Simulation summary

## orthorhombic Mg₆AsPN₂ (space group Pmn2₁, orthorhombic)
r2SCAN+rVV10 results
calculated band gap: 2.0 eV

## tetragonal ZrVGe (space group P4/nmm, tetragonal), (001) facet
DFT-r2SCAN results
r2SCAN Ead(NH₃): -1.02 eV

## monoclinic Ca₄EuO(BO₃)₃ (space group Cm, monoclinic)
DFT-r2SCAN results
modulus of rigidity: 43 GPa
Young's modulus (Y): 112 GPa

## trigonal Er₂CoSbI₂ (space group P3m1, trigonal)
r2SCAN+rVV10 results
D_calc: 7.26 g cm⁻³
E_hull (compound itself excluded from the hull): 95 meV per atom

## wulfenite (PbMoO₄) (space group I4₁/a, tetragonal), (112) facet
r2SCAN+rVV10 results
surface energy γ: 0.5 J/m^2

## L12 Fe₃Ge, (111) facet
DFT-r2SCAN results
surface energy γ: 1.8 J/m^2

## hexagonal MgWN₂ (space group P-6m2, hexagonal)
DFT-HSE06 results
calculated minimum direct energy gap: 2.55 eV
calculated electronic band gap Eg with SOC included: 1.03 eV

## FeB (space group Cmcm), double counting: fixed, kelvin: 600
r2SCAN+DMFT at 600 K with a fixed double counting results
DMFT magnetic-ion character of the band-edge states (lesser of the two edge values, 0 if there is no gap or a broad band defines it): 0.00 %

## monoclinic Mg₅In₄Ga₂O₈(PO₄)₄ (space group C2/m, monoclinic), V_Mg defect
the study of a defect (r2SCAN+rVV10, against HSE06's band edges, with one trapped carrier's self-interaction removed) results
defect formation energy at mid-gap under the most favorable growth conditions: 1.29 eV

## K2ZrGe2O7 (space group C2/c), (101) surface
r2SCAN+rVV10 results
remark: perhaps lowered by a distortion
surface energy γ: 1.3 J/m^2

## cubic LiBeSb (space group F-43m, cubic)
r2SCAN+rVV10 results
calculated minimum direct energy gap: 2.25 eV

## trigonal V₂C (space group P-3m1, trigonal)
DFT-PBEsol results
D_calc: 5.96 g cm⁻³
E_hull (compound itself excluded from the hull): 18 meV per atom
DOS at the Fermi level: 0.43 per eV per atom
lab value: density = 5.75 g/cm³ (Mo2C type, x-ray)

## β-MoSi₂
r2SCAN+rVV10 results
formation energy: -0.5 eV atom⁻¹
lab value: MoSi2 (I4/mmm): formation enthalpy = -0.455 eV/atom (298 K, Knudsen effusion)

## orthorhombic Ba₂MgSe₃ (space group Pnma, orthorhombic)
r2SCAN+rVV10 results
bulk modulus B: 41 GPa

## trigonal Zr₂GeTe₂ (space group P-3c1, trigonal)
r2SCAN+D4 results
D_calc: 6.19 g cm⁻³
E_hull (compound itself excluded from the hull): 36 meV per atom
DOS at the Fermi level: 0.29 per eV per atom

## LiBaCu (space group P4/nmm)
DFT-r2SCAN results
modulus of rigidity: 9 GPa
Young's modulus (Y): 24 GPa

## monoclinic Al₂GeO₅ (space group Cc, monoclinic)
DFT-HSE06 results
calculated band gap: 6.1 eV

## trigonal TlInTe (space group P-3m1, trigonal)
r2SCAN+rVV10 results
formation energy: -0.3 eV atom⁻¹

## orthorhombic Ba₂PtH₄ (space group Pnma, orthorhombic)
r2SCAN+rVV10 results
bulk modulus B: 41 GPa

## hexagonal Sc₆As₅Se (space group P-6m2, hexagonal)
DFT-r2SCAN results
calculated band gap: 0.0 eV

## hexagonal Na₂LiSi₃B₃ (space group P6₃/mcm, hexagonal)
DFT-r2SCAN results
modulus of rigidity: 49 GPa
Young's modulus (Y): 120 GPa

## orthorhombic BaSiN₂ (space group Cmce, orthorhombic)
DFT-r2SCAN results
formation energy: -1.4 eV atom⁻¹

## monoclinic Co₃₁Pt₉Cu₆Ge₂ (space group Cm, monoclinic)
DFT-r2SCAN results
remark: the magnetic order is undecided
largest atomic magnetic moment: 2.06 μ_B
net magnetization: 1.22 T
abs(P(EF)): 41 %
energy by which FM order is favored over the best competing order: 1 meV per magnetic atom

## orthorhombic CuIn (space group Pnma, orthorhombic)
DFT-r2SCAN results
calculated band gap: 0.0 eV